* Ru2Si3 (ruthenium sesquisilicide) (P6_3/mmc): rMS-RPBEl enthalpy of formation -0.2 eV per atom
* BaGa2SiN4 (I-42m): DFT (PBEsol) (remark: doubtful: the gap is so narrow that the bands may be inverted) conduction-band effective mass 0.14 m0
* InGa2AlSb3As (P1): MACE-MPA-0 (machine-learned potential) longitudinal sound velocity vl (polycrystalline) 3.994 km s⁻¹, transverse wave speed cT in a polycrystalline solid 2.178 km s⁻¹, Debye temperature from elastic constants 233.7 K
* Hf6CNO (P312), uniaxially strained by -4.5% along [1-100]: PET-OMAD-S (machine-learned potential) ΔE vs. the undeformed cell 25.93 meV per atom, uniaxial stress σ (positive in tension) -12.31 GPa
* Bi3SbS4Br4 (P1), (100) plane strained biaxially by +2.4%: SevenNet-0+D3(BJ) (machine-learned potential) ΔE vs. the undeformed cell 3.953 meV per atom, avg. in-plane stress (+ = tension) 0.913 GPa
* CaPdCu4 (F-43m): hybrid DFT (HSE06) theoretical band gap 0.0 eV
* fcc silver: r2SCAN+D4 theoretical band gap 0.0 eV [observed: band gap = 0 eV (a metal, no gap)]
* ZnWSe4 (C2/c): r2SCAN+rVV10 (remark: without LO-TO splitting) highest Γ-point phonon frequency 280 cm^-1
* Ti2CSi MAX phase, (0001) plane strained biaxially by +1%: DFT (PBEsol) (remark: without LO-TO splitting) highest Γ-point phonon frequency 637 cm^-1
* MoNi2Al3 (P4/mmm): optB88-vdW D(E) averaged from about 0.2 eV below to about 0.2 eV above EF 0.481 states/eV per atom
* NaYAs2O7 (C2), +2% uniaxial strain along [100]: PET-OMAD-S (machine-learned potential) cell volume per atom 15 Å^3/atom
* LaFCl2 (C2/c): DFT (PBEsol) (remark: without LO-TO splitting) highest Γ-point phonon frequency 426 cm^-1